Simulation summary

formula & space group & system & measured & theory & remark & result \\
\hline
InB3P3Sb & P3m1 & - & - & HSE06 hybrid DFT & - & elastic Debye temperature 502.1 K \\
AlB3N4 & P-4m2 & +3% [110] uniaxial strain & - & DFT (PBEsol) & - & volume 7.0 Å³ per atom \\
CaMg2As2O8 & P-3 & - & - & r2SCAN meta-GGA & - & calculated band gap 4.43 eV \\
Hf-W compound HfW & Fd-3m & - & - & HSE06 hybrid DFT & - & calculated band gap 0.00 eV \\
Ge2N2O & Cmc2_1 & +1.6% equibiaxial strain in (001) & unstrained Ge2N2O (Cmc21): volume 13.68 Å³/atom (diffraction) & r2SCAN meta-GGA & - & volume 14.2 Å³ per atom \\
Hf-Cu-Sn compound HfCuSn & P4/nmm & - & - & HSE06 hybrid DFT & - & density of states within about 0.2 eV of the Fermi level 0.292 states/eV per atom; shear modulus (Hill average) 51.27 GPa; Young's modulus (Hill average) 134.5 GPa; elastic constant C11 172.5 GPa; elastic constant C12 95.87 GPa; elastic constant C13 94.58 GPa \\
zirconium tantalum silicide ZrTaSi & I4/mmm & - & - & DFT (PBEsol) & - & bulk modulus 166 GPa \\
rubidium calcium zinc fluoride Rb2CaZnF6 & Fm-3m & - & - & BEEF-vdW & - & volume 17.0 Å³ per atom \\
Ta-Pd-Au-Al compound Ta2PdAuAl2 & C2/m & - & - & mBEEF & - & volume 15.4 Å³ per atom \\
YAsO2F2 & P-4m2 & - & - & r2SCAN meta-GGA & - & density 5.099 g/cm³; mean distance to the nearest neighbour 2.167 Å; lattice constant a 3.758 Å; lattice constant c 5.391 Å; mean distance from the As site to its 8 nearest neighbours 2.323 Å \\
1:2 ordered perovskite Ba3CaTa2O9 & - & [1-100]–[11-20] shear strain: +4.5% & - & DFT (PBEsol) & without LO-TO splitting & highest zone-center phonon 827 cm⁻¹ \\
Pd-Ag compound PdAg & Fd-3m & - & - & r2SCAN meta-GGA & - & formation energy -0.08 eV per atom \\
In2Al2N3As & Pm & - & - & DFT (PBEsol) & - & lowest optical phonon at the zone centre (negative if imaginary) 57.49 cm⁻¹ \\
Cd7S4Te2Se & Imm2 & - & - & Stillinger-Weber (force field) & - & bulk modulus 54 GPa \\
zirconium niobium carbide ZrNbC & P-62m & - & - & HSE06 hybrid DFT & doubtful: it includes the strain energy of another functional's geometry & formation energy -0.14 eV per atom \\
yttrium tin selenide Y2SnSe & R-3m & - & - & DFT (PBEsol) & - & resistivity times mean free path, ρλ (mean over directions) 31.06 10⁻¹⁶ Ω m²; resistivity times mean free path, ρλ (in the basal plane) 26.20 10⁻¹⁶ Ω m²; resistivity times mean free path, ρλ (along c) 49.41 10⁻¹⁶ Ω m²; Poisson's ratio (Hill average) 0.325; longitudinal speed of sound in a polycrystal 4.119 km/s; transverse speed of sound in a polycrystal 2.099 km/s \\
TlSbF4 & C2 & with the lattice vectors of TlAsF4 & - & r2SCAN meta-GGA & - & static dielectric constant 9.7 \\
titanium molybdenum silicide Ti3MoSi2 & Cmmm & - & - & SevenNet-l3i5 (machine-learned potential) & - & lowest optical phonon at the zone centre (negative if imaginary) 106.7 cm⁻¹ \\
Ni-Cu-Au-Sn compound Ni2CuAuSn8 & I4/mmm & - & - & OFR2 & - & density of states within about 0.4 eV of the Fermi level 0.431 states/eV per atom \\
rock-salt BaO & Fm-3m & - & a = 5.539 Å (NaCl type, 298 K), density 6.02 g/cm³ (halite type) & DFT (PBEsol) & - & lattice constant a 5.489 Å; density 6.158 g/cm³; mean distance to the nearest neighbour 2.745 Å; shortest distance from Ba to another atom 2.745 Å \\
CaBiO2Cl & Cmcm & - & - & DFT (PBEsol) & doubtful & hole mass (harmonic mean over directions) 2.115 m_e \\
Cr-Mn compound Cr2Mn & Cmcm & ε_biax = +1.6% in the (010) plane, all other strains zero & - & MEAM (force field) & - & lowest optical phonon at the zone centre (negative if imaginary) 100.3 cm⁻¹ \\
titanium copper boride Ti2CuB2 & P4/mbm & - & - & SevenNet-0 (machine-learned potential) & - & volume 10.9 Å³ per atom \\
TiNbMoPt & F-43m & on the lattice of TiNbMoCo & - & DFT (PBEsol) & without LO-TO splitting & highest zone-center phonon 263 cm⁻¹ \\
strontium iridium aluminum silicide Sr2Ir2AlSi & P4mm & -1.5% equibiaxial strain in (001) & - & r2SCAN meta-GGA & - & density of states within about 0.2 eV of the Fermi level 0.567 states/eV per atom; energy relative to the unstrained cell 6.575 meV/atom; mean in-plane stress, positive in tension -2.732 GPa \\
CdHgZn2Se4 & P3m1 & +4.5% shear strain between [11-20] and [1-100] & - & HLE17 & - & calculated smallest direct gap 0.886 eV \\
nickel gallium phosphide NiGaP & F-43m & - & - & AM05 & - & density of states within about 0.2 eV of the Fermi level 0.295 states/eV per atom; mean Fermi velocity 6.311 10⁵ m/s; shear modulus (Hill average) 34.03 GPa; Young's modulus (Hill average) 94.41 GPa; elastic constant C11 168.5 GPa; elastic constant C12 124.8 GPa \\
Mg2CdZnSe4 & P-4m2 & - & - & r2SCAN meta-GGA & - & lattice constant a 4.182 Å; lattice constant c 11.88 Å; density 4.333 g/cm³; mean distance to the nearest neighbour 2.545 Å; shortest distance from Cd to its first shell of neighbours 2.643 Å; longest distance from Cd to its first shell of neighbours 2.643 Å \\
BaZnGe & P63/mmc & on the lattice of CaZnGe & - & HSE06 hybrid DFT & - & density of states within about 0.2 eV of the Fermi level 0.063 states/eV per atom \\
MgP4O8 & P-1 & - & - & r2SCAN meta-GGA & doubtful & hole mass (harmonic mean over directions) 1.878 m_e \\
Ga3BNAs3 & Cm & - & - & r²SCAN+SOC & - & density of states within about 0.2 eV of the Fermi level 0.053 states/eV per atom \\
lithium sodium molybdenum oxide LiNaMoO4 & I-4 & - & - & r²SCAN+D3(BJ) & without LO-TO splitting & highest zone-center phonon 915 cm⁻¹ \\